First-principles data

According to PET-MAD-S 1.6 (machine-learned potential), orthorhombic ordered TaGe0.5Si1.5 (Amm2) has an atomic volume of 15 Å^3/atom. According to HSE03, tetragonal ZrNb (P4/nmm) has an atomic volume of 21 Å^3/atom. According to r2SCAN, trigonal Al6P3AsSb2 (P3m1) has an atomic volume of 24 Å^3/atom. As measured, unstrained ScCu2In (Fm-3m) has a volume of 16.09 Å³/atom (diffraction). According to HSE12s, Heusler ScCu2In (Fm-3m) ((001) in-plane biaxial strain of +2%) has an atomic volume of 17 Å^3/atom. At the PBEsol level, trigonal HgCd5S3Se3 (P3m1) shows an atomic volume of 26 Å^3/atom. At the r²SCAN+D3(BJ)-ATM level, tetragonal Ca2RhLiN (P4/mmm) shows an atomic volume of 19 Å^3/atom. According to r²SCAN+rVV10, Pt2Mo-type MoNi2 (Immm) has an atomic volume of 12 Å^3/atom. According to HISS, orthorhombic ordered In0.5Al0.5Bi (Pmmn) has an atomic volume of 27 Å^3/atom.